Computed values

Task: estimate the r2SCAN result for the (100) surface of Pb2Sn2SeTe3 (C2/m) (21.8 Å film).
Answer: mean nearest-neighbour distance 3.027 Å, z_max − z_min of the slab's atomic positions 22.02 Å and minimum nearest-neighbour distance 2.902 Å

Q: What does r2SCAN give for platinum substituting for rhodium in HfRh2Ga (I4/mmm, no. 139) (1 in 16)?
A: The density of states within about 0.4 eV of the Fermi energy is 0.287 states/eV per atom.

Q: What does r2SCAN give for Heusler ZrNi2In (Fm-3m, no. 225)?
A: The cell parameter a is 6.272 Å, the D_calc is 8.707 g cm⁻³, the mean nearest-neighbour distance is 2.716 Å and the minimum nearest-neighbour distance is 2.716 Å.
Experimentally, ZrNi2In (Fm-3m) has a = 6.288 Å.

Q: What does PBEsol+DMFT give for titanium substituting for manganese in YMnB4 (Pbam, no. 55) (1 in 8)?
A: The long-time d-shell moment in the paramagnet (maximum over sites) is 0.746 μ_B and the largest instantaneous d-shell moment m_inst is 2.026 μ_B.